Calculated properties

When KAlSe₂ (C2/c, no. 15) is calculated with r²SCANh, the volume per atom is 28.2 Å3/atom. When LuCoI4F (P-42c) (transition: Néel) is calculated with r²SCAN+U fit to orders, the Weiss temperature θ from a fit to spin-configuration energies is -1 K and the spin-wave bandwidth from exchange constants fitted to magnetic orderings is 1 meV. When LiPO3 (C2/c) is calculated with DFT-r2SCAN, the calculated density is 2.75 g/cm3, the E_hull (compound itself excluded from the hull) is -64 meV atom⁻¹ and the cohesive energy per atom is 5.15 eV/atom. In experiments on LiPO3 (phase not stated), the density is 2.461 g/cm³. When Rb₂NaBiCl₆ (Fm-3m, no. 225) is calculated with r²SCAN+rVV10, the volume per atom is 30.5 Å3/atom. When Lu₂HfO₅ (Cc, no. 9) is calculated with DFT-r2SCAN, the net magnetization is 0.00 μ_B/atom. We ran RPBE on K₂BaSiO₄ (I4/mcm, no. 140) (compare: mixture) and found that its V0 (RPBE) is 18.09 Å3/atom and its formation energy computed using the RPBE functional is -2.223 eV/atom. We ran DFT-PBE on TiW₂B₄ (Immm, no. 71) (spin-restricted) and found that its calculated density is 11.29 g/cm3, its cohesive energy per atom is 7.39 eV/atom and its density of states at the Fermi energy is 0.33 per eV per atom. When AcMnSi (P6₃/mmc, no. 194) is calculated with DFT-r2SCAN, the formation energy per atom is -0.45 eV/atom. When LiAu₂F₆ (C2/c, no. 15) is calculated with DFT-r2SCAN, the maximum on-site magnetic moment is 0.47 μB, the saturation magnetic polarisation Js is 0.00 T and the lowest energy among non-FM spin configurations, referenced to FM is -3 meV per magnetic atom. When Li3Ni2O2F3 (I4/mmm) is calculated with B3LYP, the net magnetization is 0.00 μ_B/atom. We ran r²SCAN+U on NbMoO₂F₄ (I4/m, no. 87) and found that its volume per atom is 15.7 Å3/atom. We ran DFT-r2SCAN on OsHg (P4/mmm, no. 123) (spin-restricted) and found that its calculated density is 19.10 g/cm3, its cohesive energy per atom is 3.06 eV/atom and its density of states at the Fermi energy is 1.48 per eV per atom. We ran DFT-r2SCAN on OsPTe (P2₁/c, no. 14) and found that its calculated VBM–CBM gap is 1.01 eV. We ran DFT-r2SCAN on LiSiB (P6₃mc, no. 186) and found that its bulk modulus K is 119 GPa. We ran DFT-r2SCAN on K₃AgSnS₄ (P2/c, no. 13) and found that its calculated VBM–CBM gap is 1.53 eV. When NaCoF₄ (Fdd2, no. 43) is calculated with r²SCAN+U, the formation energy per atom is -2.43 eV/atom. When RbSrBr₃ (Pnma, no. 62) is calculated with r²SCAN+rVV10, the calculated density is 3.66 g/cm3, the E_hull (compound itself excluded from the hull) is 27 meV atom⁻¹ and the cohesive energy per atom is 3.69 eV/atom. When KSiBO₄ (P31c, no. 159) is calculated with DD-r²SCANH, the smallest vertical gap relative to the band gap Eg, both from DD-r2SCANH is 0.00 eV. When BaRu₅P₃ (Cmcm, no. 63) is calculated with DFT-PBE, the net magnetization is 0.00 μ_B/atom. When Na2FeO3 (Cc) is calculated with DFT-r2SCAN, the calculated VBM–CBM gap is 1.15 eV. We ran DFT-r2SCAN on Cu7O4 (R-3m) and found that its volume per atom is 13.4 Å3/atom. We ran DFT-r2SCAN on K₂AgAu (Cmcm, no. 63) and found that its net magnetization is 0.00 μ_B/atom. We ran DFT-PBEsol on TlSnS2 (P-3m1) and found that its volume per atom is 23.9 Å3/atom. We ran DFT-r2SCAN on MgAg₂In (Fm-3m, no. 225) and found that its volume per atom is 18.7 Å3/atom. We ran r²SCAN+rVV10 on WOCl3 (P-1) and found that its volume per atom is 21.9 Å3/atom. When KLaBiFeO₆ (P2₁, no. 4) is calculated with r²SCAN+U, the calculated VBM–CBM gap is 1.07 eV. When AgGaSeS (P32) is calculated with DFT-PBE, the volume per atom is 23.0 Å3/atom. When Gd₂Cu₂In (P4/mbm, no. 127) is calculated with DFT-r2SCAN, the maximum on-site magnetic moment is 7.18 μB, the saturation magnetic polarisation Js is 1.65 T, the absolute DOS spin polarization at EF is 4 % and the lowest energy among non-FM spin configurations, referenced to FM is 17 meV per magnetic atom. When it is measured, the ordered moment is 7 μB (for Gd, 2 K, saturation magnetisation per Gd). We ran r²SCAN+U on Cs3Co2O5 (P1) and found that its calculated VBM–CBM gap is 1.46 eV. We ran DFT-PBE on Li₅Zn₂Si (P-6m2, no. 187) and found that its formation energy per atom is -0.14 eV/atom. We ran DFT-r2SCAN on Li₂MnTl (Fm-3m, no. 225) and found that its calculated density is 6.69 g/cm3, its cohesive energy per atom is 2.20 eV/atom and its density of states at the Fermi energy is 0.215 per eV per atom. When MnFe₃CoB₅ (P2₁/m, no. 11) is calculated with DFT-r2SCAN, the maximum on-site magnetic moment is 2.15 μB, the saturation magnetic polarisation Js is 0.00 T, the absolute DOS spin polarization at EF is 0.0 % and the lowest energy among non-FM spin configurations, referenced to FM is -7 meV per magnetic atom.